MoGa2B2 (Imm2) by PET-MAD-S 1.6 (machine-learned potential) → lowest q = 0 optical phonon frequency ν_opt (minus sign if imaginary) 82.39 cm⁻¹
HgFe2S4 (Fd-3m) by MACE-MPA-0 (machine-learned potential) → lowest q = 0 optical phonon frequency ν_opt (minus sign if imaginary) 57.64 cm⁻¹
WO2 (P63/mmc) by optB88-vdW → lowest q = 0 optical phonon frequency ν_opt (minus sign if imaginary) -42.93 cm⁻¹
hexagonal La2O2S, biaxial ε_∥ = -1.2%, (11-20) plane by DFT (PBEsol) → lowest q = 0 optical phonon frequency ν_opt (minus sign if imaginary) 107.7 cm⁻¹, mean electronic dielectric constant ε_∞ 5.405, n_avg (long-wavelength limit, mean over directions) 2.325 [experiment: unstrained La2O2S (P-3m1): electronic permittivity 4.67, refractive index 2.21]